Simulation summary

compound, space group, system, method, remark, result, measured
VW2NbS8, "Pmm2, no. 25", biaxially strained by +0.75% in the (010) plane, PBE+D3(BJ), -, volume 18 Å³ per atom, -
ScIn7N8, "C2/m, no. 12", "uniaxially strained by -3% along [001], zero transverse strain", GGA-PBE, -, mean distance to the nearest neighbour 2.293 Å; shortest distance from N to its first shell of neighbours 2.277 Å; longest distance from N to its first shell of neighbours 2.359 Å, -
Sc2O3, R-3c, -, r2SCAN+rVV10, -, theoretical smallest direct gap 4.797 eV, "Sc2O3 (cubic, Ia-3): band gap 6.0 eV"
CsSrF3, Pm-3m, -, PET-MAD-S 1.6 (machine-learned potential), -, formation energy -3.7 eV per atom, -
Ga7BP8, "Pm, no. 6", -, r²SCAN, -, density 4.081 g/cm³; mean distance to the nearest neighbour 2.237 Å; lattice constant a 6.199 Å; lattice constant b 7.533 Å; lattice constant c 6.506 Å; β of the conventional cell 90.02 °, -
Li2PbNAs, "P4/mmm, no. 123", -, LDA, -, volume 15 Å³ per atom, -
hexagonal close-packed Ti, -, +0.5% [1-100] uniaxial strain, LDA, without LO-TO splitting, highest zone-center phonon frequency 203 cm⁻¹, -
CdSnZnO3, "P4mm, no. 99", -, HSE06@PBE, -, theoretical band gap 0.9 eV, -
Mo2PtAg, "Pmm2, no. 25", -2% [001] uniaxial strain, PET-OMAD-S (machine-learned potential), -, "energy relative to the unstrained cell 6.145 meV/atom; uniaxial stress, positive in tension -6.506 GPa", -
Ca2Cu, Pnma, +1.2% uniaxial strain along [100], GGA-PBEsol, doubtful, mean transverse strain -0.377 %, -
CuO, -, isolated sheet, LDA, -, mean distance to the nearest neighbour 1.912 Å; height between the outermost atoms 2.672 Å; lattice constant a 2.704 Å; mean distance from the Cu site to its 5 nearest neighbours 2.062 Å, -
Sr2ZrSnO6, "I4/m, no. 87", -, GGA-PBEsol, -, formation energy -2.9 eV per atom, -
ScCa2TaO6, Pmm2, -, HSE, -, theoretical band gap 4.2 eV, -
tetragonal perovskite BaTiO3, -, biaxially strained by +1% in the (001) plane, rigid-ion Morse (force field), doubtful; without LO-TO splitting, highest zone-center phonon frequency 643 cm⁻¹, "unstrained BaTiO3 (tetragonal perovskite, P4mm): highest zone-centre phonon 520 cm⁻¹ (powder, 300 K, Raman spectroscopy)"
Li2MnV3O8, "R3m, no. 160", "uniaxially strained by -1.5% along [0001], zero transverse strain", revTPSS, -, hole mass (harmonic mean over directions) 2.070 m_e; largest spin moment on one atom 4.185 μB, -
Sn5SiGe6, "P3m1, no. 156", biaxially strained by +3% in the (11-20) plane, GFN1-xTB (tight binding), -, volume 28 Å³ per atom, -